First-principles data

PBEsol run on Mg2TiSiN4 in Pmn2_1, (001) biaxial strain, ε = +1% finished: elastic strain energy = 1.816 meV per atom, average in-plane stress (tensile positive) = 2.591 GPa
PBEsol run on Pb2Zn2STe3 in C2/m finished: formation enthalpy = -0.26 eV/atom
HSE06 run on BeHg4S5 in P3m1 (remark: doubtful: it includes the strain energy of another functional's geometry) finished: formation enthalpy = -0.29 eV/atom
r²SCAN+rVV10 run on Pt2NiAg3 in C2/m finished: electronic density of states near the Fermi level (within about 0.2 eV) = 0.556 states/eV per atom
LDA run on PdCuSn6 in R-3 finished: electronic density of states near the Fermi level (within about 0.2 eV) = 0.425 states/eV per atom
SCAN run on Ca2AlNbO6 in C2/m finished: conduction-band effective mass = 1.18 mₑ
TPSS run on Sn6Pb5Si5 in P3m1 finished: electronic density of states near the Fermi level (within about 0.4 eV) = 0.253 states/eV per atom
r2SCAN run on Ag5Cu3 in Amm2, +0.8% uniaxial strain along [010] finished: maximum distance from Ag to its first-shell neighbors = 3.140 Å, average lateral strain = -0.298 %
SevenNet-0 (machine-learned potential) run on YCu2AlGe in I4mm, at 5 GPa finished: atomic volume = 16.2 Å³ per atom
rev-vdW-DF2 run on MnPtSeS3 in Cm finished: max. atomic spin moment ms = 2.752 μ_B
PBEsol run on HfSiO4 in I41/amd, +1% uniaxial strain along [001], other dimensions held finished: elastic strain energy = 1.511 meV per atom, uniaxial tensile stress (negative in compression) = 4.744 GPa
PBEsol run on H4CoO2Br2 in C2/m (remark: doubtful: the cells may differ in a second way, such as a distortion that only some of them made, so their differences needn't come from the stated change) finished: atomic volume = 14.3 Å³ per atom
SevenNet-l3i5 (machine-learned potential) run on Si3GeS8 in I-42m (remark: doubtful: it includes the strain energy of another functional's geometry) finished: formation enthalpy = -0.49 eV/atom
r2SCAN run on Zr2CrMnCo2 in Cmcm, (100) biaxial strain, ε = -3% (remark: doubtful: it relaxed to a cell whose proportions differ from the given one's by over 8%) finished: total magnetic moment per atom = 1.00 μB per atom
PBEsol run on CrRh3 in Pm-3m, (001) biaxial strain, ε = -1% finished: electronic density of states near the Fermi level (within about 0.2 eV) = 0.893 states/eV per atom, mean Fermi velocity ⟨vF⟩ = 5.001 10⁵ m/s, spin polarisation of the electronic states near the Fermi level = 39.20 %, max. atomic spin moment ms = 1.631 μ_B, spin-orbit-induced magnetic anisotropy energy (positive for an easy axis) = 0.005 meV per atom, magnetocrystalline anisotropy energy density (positive for an easy axis) = 0.057 MJ/m³
PBEsol+SOC run on FeRhAl2 in P4/mmm, on the lattice of FeCoAl2 finished: total magnetic moment per atom = 0.08 μB per atom
r²SCAN+rVV10 run on Ti2Mo2C3N in R-3m finished: calculated energy gap = 0.00 eV
r2SCAN run on Sr2YScAg4Zn4 in C2/m, applied [001]–[010] shear of +3.38% finished: average nearest-neighbor distance = 2.805 Å, shortest bond length from Ag to its first coordination sphere = 2.588 Å, maximum distance from Ag to its first-shell neighbors = 3.101 Å
HSE06 run on FeSnPb in Ima2 (remark: doubtful) finished: formation enthalpy = 0.16 eV/atom
rVV10 run on C10H24P2O4 in C2/m, -1% strain applied along the [001] axis finished: elastic strain energy = -0.045 meV per atom, uniaxial tensile stress (negative in compression) = 0.063 GPa
HSE06 run on NiCu2Sn4 in C2/m (remark: without LO-TO splitting) finished: highest Γ-point phonon frequency = 233 cm^-1
r2SCAN run on LaAu2GaO4 in C2/m finished: conduction-band effective mass = 0.33 mₑ
r²SCAN-L run on Sr4IrAg3 in R-3m finished: formation enthalpy = -0.22 eV/atom
optB88-vdW run on PdSe2 in P2_1/c, (010) biaxial strain, ε = -1% finished: atomic volume = 22.1 Å³ per atom [observed: unstrained PdSe2 (Pbca): volume 21.20 Å³/atom (diffraction)]